Calculated properties

## cubic Y2HgS4 in Fd-3m, #227
DFT-HSE06 results
theoretical minimum direct band gap: 1.25 eV
theoretical band gap in the presence of spin-orbit coupling: 1.22 eV

## cubic Ca3Bi2Ti3O12 in Ia-3d, #230
DFT-r2SCAN results
volumetric mass density: 5.15 g/cc
decomposition energy (negative if stable): 75 meV/atom
crystal binding energy relative to isolated atoms: 5.78 eV per atom

## CaTi2O4 in C2/m
r2SCAN+rVV10 results
mean atomic volume: 12.0 Å³/atom
expt.: CaTi2O4 (Cmcm): volume 10.87 Å³/atom (diffraction)

## monoclinic Li4Ca3(CO3)5 in C2, #5
DFT-r2SCAN results
magnetization M: 0.00 μB/atom